HSE03 predicts that BiGaPd$_2$Ti$_2$ (I-42d, no. 122) has a calculated smallest direct gap of 0.562 eV.
HSE06 predicts that CsLaTe$_2$ (R-3m, no. 166) has a calculated smallest direct gap of 2.786 eV.
r2SCAN gives HfLaO$_6$Sb (P312, no. 149) a calculated smallest direct gap of 4.123 eV.
HSE06 gives the (100) surface of InAl2NP2 (I-4m2) (9.4 Å film) a calculated smallest direct gap of 1.236 eV.
HSE06 gives the (001) facet of MgV$_2$O$_6$ (magnesium metavanadate) (C2/c, no. 15) (10.8 Å thick layer) a calculated smallest direct gap of 4.500 eV.
HSE06 gives the (11-20) facet of CsLaSTe (R3m, no. 160) (6.7 Å thick layer) a calculated smallest direct gap of 2.239 eV.
PBEsol gives the (11-20) facet of KHS (potassium hydrosulfide) (R3m, no. 160) (9.8 Å thick layer) (remark: doubtful: this method may have relaxed the cell to another structure than the given one) a calculated smallest direct gap of 3.216 eV.
HSE06+D3 gives Sb2SeTe2 (P-1) a calculated smallest direct gap of 0.421 eV. Measurements on Sb2SeTe2 (R-3m) find a band gap of 0.34 eV (296 K, optical transmission).
PBEsol+D3 gives the (110) facet of full-Heusler AuBa$_2$Sb (8.6 Å thick layer) a calculated smallest direct gap of 0.445 eV.
HSE06 gives the (001) facet of CaF$_6$Sn (Fm-3m, no. 225) (4.2 Å thick layer) a calculated smallest direct gap of 7.732 eV.
HSE12 gives the (010) facet of Al$_4$As$_2$InSb$_3$ (Cm, no. 8) (4.3 Å thick layer) a calculated smallest direct gap of 2.511 eV.
PBEsol predicts that the (11-20) facet of BGa$_3$N$_2$P$_2$ (P3m1, no. 156) (6.7 Å thick layer) has a calculated smallest direct gap of 1.179 eV.
HSE06 predicts that the (11-20) surface of GeHfO3 (R3m) (11.5 Å film) has a calculated smallest direct gap of 3.954 eV.
HSE06 predicts that the (010) facet of InN$_3$ScY (Pmmn, no. 59) (4.7 Å thick layer) has a calculated smallest direct gap of 2.566 eV.
rVV10 gives an ultrathin sheet of MoS$_6$WZr (Cm, no. 8) (1 layer thick) a calculated smallest direct gap of 0.419 eV.
MVS gives AlAsInSb (R3m, no. 160) a calculated smallest direct gap of 0.954 eV.
r2SCAN predicts that HgPtCl6 (C2/m) has a calculated smallest direct gap of 1.610 eV.
HSE06+D3(BJ) predicts that Mo$_2$S$_5$Se$_5$W$_3$ (Cm, no. 8) (remark: doubtful: the k-points may have missed a band edge, or a crossing of bands) has a calculated smallest direct gap of 2.099 eV.
vdW-DF-cx predicts that the (001) facet of Br$_4$Cl$_2$HfIn$_2$ (C2/m, no. 12) (6.0 Å thick layer) has a calculated smallest direct gap of 3.117 eV.
PBEsol+D3(BJ) predicts that the (11-20) surface of Cd2HgS3 (P3m1) (6.2 Å film) has a calculated smallest direct gap of 1.643 eV.
WC predicts that the (100) facet of AlGa$_4$Sb$_5$ (I-4, no. 82) (19.4 Å thick layer) has a calculated smallest direct gap of 0.874 eV. In the lab, Al0.2Ga0.8Sb (alloy, F-43m) shows a band gap of 0.94 eV (300 K, cast ingot, p-type 8.6e17 to 2.8e18 cm-3, optical).
HSE06 gives the (010) surface of PbN3Br (Pnma) (8.4 Å film) a calculated smallest direct gap of 3.939 eV.
HSE06 predicts that the (010) surface of Hg3Zn2Se2Te3 (Cm) (8.7 Å film) has a calculated smallest direct gap of 1.701 eV.